rhombohedral germanium telluride, (0001) plane strained biaxially by -1% by r²SCAN → a-axis length 4.145 Å, lattice parameter c 11.17 Å, calculated density 6.003 g/cc, mean NN distance 2.800 Å, shortest Te–neighbor distance in the first coordination shell 2.800 Å, maximum first-shell Te–neighbour separation r<sub>max</sub> 3.297 Å; vs lab value: unstrained GeTe (R3m): density = 6.2 g/cm³; unstrained GeTe (rhombohedral, R3m): a = 4.164, c = 10.69 Å (298 K, hexagonal axes)
Na3As-type sodium antimonide by PBEsol → a-axis length 5.318 Å, lattice parameter c 9.463 Å, calculated density 2.733 g/cc, mean NN distance 3.109 Å; vs lab value: a = 5.366, c = 9.515 Å (hexagonal), density = 2.69 g/cm³ (X-ray density)
delafossite copper gallium oxide in R-3m by PBEsol → a-axis length 2.974 Å, lattice parameter c 17.14 Å, calculated density 6.271 g/cc, mean NN distance 1.882 Å, shortest Ga–neighbor distance in the first coordination shell 1.993 Å, maximum first-shell Ga–neighbour separation r<sub>max</sub> 1.993 Å; vs lab value: a = 2.98 Å (delafossite), density = 6.034 g/cm³ (X-ray)
2H-zinc sulphide by PBEsol → a-axis length 3.778 Å, lattice parameter c 6.202 Å, calculated density 4.221 g/cc, mean NN distance 2.317 Å, shortest Zn–neighbor distance in the first coordination shell 2.317 Å, maximum first-shell Zn–neighbour separation r<sub>max</sub> 2.320 Å; vs lab value: a = 3.82, c = 6.25 Å (wurtzite), density = 4.09 g/cm³ (wurtzite 2H, X-ray density)
gamma-copper iodide by PBEsol → a-axis length 5.943 Å, calculated density 6.027 g/cc, mean NN distance 2.573 Å, I–neighbour distance averaged over the 4 closest atoms 2.573 Å; vs lab value: a = 6.04 Å (zincblende (B3), 298 K), density = 5.68 g/cm³ (marshite, measured specific gravity)
Ta<sub>3</sub>WC<sub>2</sub> in P3m1 by PBEsol → a-axis length 3.084 Å, lattice parameter c 9.662 Å, calculated density 15.67 g/cc, mean NN distance 2.154 Å
B19 WIr, (001) plane strained biaxially by -0.75% by PBEsol → a-axis length 4.408 Å, cell length b 2.736 Å, lattice parameter c 4.831 Å, calculated density 21.44 g/cc, mean NN distance 2.696 Å, shortest W–neighbor distance in the first coordination shell 2.696 Å; vs lab value: WIr (Pmma): a = 4.452, b = 2.76, c = 4.811 Å (on the paper's own axes)
GaBNP in P3m1, (0001) plane strained biaxially by +2.4% by PBEsol → a-axis length 3.256 Å, lattice parameter c 5.324 Å, calculated density 4.264 g/cc, mean NN distance 1.792 Å, shortest B–neighbor distance in the first coordination shell 1.578 Å, maximum first-shell B–neighbour separation r<sub>max</sub> 1.578 Å